Simulation summary

compound; space group; case; method; remark; net magnetic moment μ [μB/atom]; experiment
orthorhombic Fe₂PtPdNi₄; Pmmm; -; PBEsol; -; 1.17; -
CdI2-type FeBr2; P-3m1; +2% uniaxial strain along [11-20]; rev-vdW-DF2; -; 1.33; unstrained FeBr2 (P-3m1): saturation moment per atom 1.416 μB (in a saturating field, 4.2 K, magnetization above the metamagnetic transition at 3.15 T)
orthorhombic CuNi₂O₃; Cmmm; -; PBE; -; 0.60; -
orthorhombic IrCo₅; Amm2; -; PBE; -; 1.38; -
tetragonal La₂RuAlO₆; I4/m; +1.5% biaxial strain in the (001) plane, other dimensions held; PBE; -; 0.10; -
rhombohedral V₂IrNiSi₂; R3m; on the lattice of V2CoNiSi2; PBE; -; 0.15; -
monoclinic iron thiophosphate; C2/m; -; rVV10; -; 0.78; -
trigonal Sc₂Ti₅Ni₂₁; P3̄m1; -; PBE; -; 0.00; -
NiMn; R-3m; -; vdW-DF2; doubtful: it relaxed to a cell whose proportions differ from the given one's by over 8%; 2.09; -
orthorhombic Sr₂GaMnO₅F; Pmmm; -; PBE; not the ground state; 0.30; -
VSnTe4; P3m1; spins alternating (0001) planes; PBE+D3(BJ); -; 0.00; -
hexagonal WMoCo₆; P6̄m2; at 10 GPa; PBE; -; 0.18; -
FeNi3; Cmmm; -; PBE; -; 1.14; FeNi3 (Pm-3m): saturation moment per atom 1.183 μB (magnetic induction)
cubic cobalt metal; Fm3̄m; -; WC; -; 1.67; saturation moment per atom 1.7 μB (fcc, bulk phase value)
tetragonal RuNi₆Al; P4/mmm; -; PBEsol; -; 0.40; -
orthorhombic CoFe; Cmmm; -; LAK; -; 2.34; CoFe (Pm-3m): saturation moment per atom 2.5 μB (0 K)
monoclinic CoNi₂Ag₃; Cm; -; r2SCAN; -; 0.47; -
rhombohedral Li₃Fe₃PdO₈; R3̄m; +1.6% biaxial strain in the (0001) plane; PBEsol; -; 0.98; -
monoclinic AuCuMn₂Sb₂; Cm; +1% uniaxial strain along [001], other dimensions held; PBE; -; 0.00; -
hexagonal Ba₃Sr₃Mn₂N₆; P6̄; +4.5% biaxial strain in the (0001) plane; revPBE; -; 0.15; -
L11 CoPt; R-3m; spins ferromagnetic; MS2; -; 1.03; CoPt (tetragonal, P4/mmm): saturation moment per atom 1.18 μB (low temperature)
Nb2WCrN4; Amm2; +2% biaxial strain in the (001) plane; PBE; -; 0.21; -
tetragonal RbYV₂O₆; P4/mmm; -; r2SCAN; -; 0.20; -
monoclinic Fe₃NiSb₃As₅; Pm; -; r2SCAN; -; 0.19; -
titanous fluoride; -; freestanding sheet, -2% biaxial strain in its plane; r2SCAN; -; 0.25; -
hexagonal Zr₄Cr₃Mn₅; P6₃/mmc; -; PBE; -; 0.28; -
CoPtCu; P3m1; -; revPBE; -; 0.64; -
orthorhombic La₄FeCuO₈; Cmmm; -1.6% biaxial strain in the (010) plane; PBEsol; -; 0.22; -
rhombohedral Na₂MgMn₃O₈; R3̄m; -; HSEsol; -; 0.64; -
rhombohedral bismuth iron oxide; R3c; -1.5% biaxial strain in the (0001) plane; r2SCAN; not the ground state; 0.91; BiFeO3 (perovskite): saturation moment per atom 0.01 μB (in a saturating field, 5 K, weak ferromagnetism of canted antiferromagnet, epitaxial film, SQUID magnetometry)
rhombohedral PtFe; R3̄m; -3% biaxial strain in the (0001) plane; r2SCAN; not the ground state; 0.00; unstrained PtFe (P4/mmm): saturation moment per atom 1.7 μB (magnetization)
IrCo3; R-3m; -; PBE; -; 1.37; -